{"formula": "GdCo2Ge", "sg": "Pnma", "xc": "PBE+U", "largest spin moment on one atom [μB]": 6.980}
{"formula": "As1 Pd1 Se1", "sg": "Immm", "case": "at 5 GPa", "xc": "PBE+D3(BJ)", "longest distance from Pd to its first shell of neighbours [Å]": 2.817, "change in volume [%]": -4.287}
{"formula": "GaBN2", "sg": "P-6m2", "xc": "rSCAN", "remark": "doubtful", "hole mass (harmonic mean over directions) [m_e]": 0.513}
{"formula": "PbZrO3 (lead zirconium oxide)", "sg": "Amm2", "case": "[010] axis strained uniaxially by -1.5%", "xc": "PET-OMat-S (machine-learned potential)", "energy relative to the unstrained cell [meV/atom]": 1.726, "uniaxial stress, positive in tension [GPa]": -2.434}
{"formula": "Cu2 O4 Zn1", "sg": "I4_1/amd", "case": "(110) plane strained biaxially by +1%", "xc": "PBE", "strain normal to the (110) plane [%]": -0.996}
{"formula": "half-Heusler NbRuSb", "xc": "HSE06+SOC", "computed band gap [eV]": 1.00}
{"formula": "Bi3 In5", "sg": "I4/mcm", "case": "[110] axis strained uniaxially by -0.75%", "xc": "SevenNet-0 (machine-learned potential)", "volume [Å³ per atom]": 29.9}
{"formula": "ordered Cd0.5Mg0.5S0.5Se0.5", "sg": "P3m1", "case": "(0001) plane strained biaxially by +0.75%", "xc": "HSE06@PBE", "computed band gap [eV]": 2.49}
{"formula": "L10 NiFe", "sg": "P4/mmm", "case": "+1% biaxial strain in the (001) plane, other dimensions held", "xc": "PBE", "lowest optical phonon at the zone centre (negative if imaginary) [cm⁻¹]": 198.3}
{"formula": "low quartz (silicon dioxide)", "case": "[0001] axis strained uniaxially by +1.2%", "xc": "HSE06@PBE", "computed band gap [eV]": 7.65, "observed": "unstrained SiO2 (P3121): band gap 8.6 eV (XPS valence edge plus core-level electron energy loss onset)"}
{"formula": "anti-CdCl2-type cesium monoxide", "case": "(0001) plane strained biaxially by -2.25%", "xc": "PET-MAD-S 1.6 (machine-learned potential)", "remark": "doubtful: it relaxed to a cell whose proportions differ from the given one's by over 8%", "lowest optical phonon at the zone centre (negative if imaginary) [cm⁻¹]": 51.68}
{"formula": "C1 Hf2 N1", "sg": "C2/m", "case": "R-3m ordering", "xc": "PBE", "volume [Å³ per atom]": 12.1}
{"formula": "zinc-blende Si0.5Ge0.5", "sg": "F-43m", "xc": "PBEsol", "remark": "without LO-TO splitting", "highest zone-center phonon [cm⁻¹]": 406, "observed": "Si0.5Ge0.5 (diamond-type random alloy, Fd-3m): highest zone-centre phonon 490 cm⁻¹ (film, 300 K, Raman scattering)"}
{"formula": "ScAlO3 (scandium aluminate)", "sg": "C2/m", "case": "(001) plane strained biaxially by +1.5%", "xc": "PBEsol", "electron effective mass [electron masses]": 1.43}
{"formula": "Pd2Si (palladium silicide)", "sg": "P6_3/mmc", "case": "at 6 GPa", "xc": "PBE", "volume [Å³ per atom]": 14.0, "observed": "Pd2Si (P-62m) at ambient pressure: volume 13.94 Å³/atom (diffraction)"}
{"formula": "Al2 In1 N4 Y1", "sg": "P-42m", "xc": "PBEsol", "electron effective mass [electron masses]": 0.22}
{"formula": "ZrSiO4 (zirconium orthosilicate)", "sg": "P2", "case": "constrained to the TiSiO4 lattice", "xc": "LDA", "computed band gap [eV]": 4.72, "observed": "unstrained ZrSiO4 (body-centred tetragonal, I41/amd): band gap 6.5 eV (approximate)"}
{"formula": "ordered Cd0.25Zn0.75S", "sg": "P3m1", "case": "(10-10) plane strained biaxially by -0.75%", "xc": "r2SCAN+D4", "computed smallest direct gap [eV]": 2.167, "observed": "Cd0.25Zn0.75S (alloy, P63mc): band gap 3.2 eV (film, optical absorption)"}
{"formula": "C15 ZrZn2", "sg": "Fd-3m", "xc": "r2SCAN+SOC", "volume [Å³ per atom]": 16.5, "observed": "volume 16.86 Å³/atom (diffraction)"}
{"formula": "B1 Ga3 P3 Sb1", "sg": "Pmm2", "xc": "PET-OMAD-S (machine-learned potential)", "shear modulus (Hill average) [GPa]": 45.90, "Young's modulus (Hill average) [GPa]": 116.4}
{"formula": "ordered Sr0.5Ca0.5Cd2As2", "sg": "C2/m", "xc": "PBEsol", "remark": "doubtful: the gap is so narrow that the bands may be inverted", "hole mass (harmonic mean over directions) [m_e]": 0.056}
{"formula": "silicon clathrate VIII", "xc": "PBEsol", "computed smallest direct gap [eV]": 1.385, "observed": "Si (Fd-3m): smallest direct gap 3.4 eV (298 K, at Γ)"}
{"formula": "3C-SiC", "sg": "F-43m", "xc": "MEAM (force field)", "energy relative to the R3m structure [meV/atom]": -3.75}
{"formula": "C2 Ge1 Ti4", "sg": "R3m", "xc": "rev-vdW-DF2", "density [g/cm³]": 4.627, "mean distance to the nearest neighbour [Å]": 2.221, "lattice constant a [Å]": 3.182, "lattice constant c [Å]": 35.37, "mean distance from the Ti site to its first shell of neighbours [Å]": 2.260}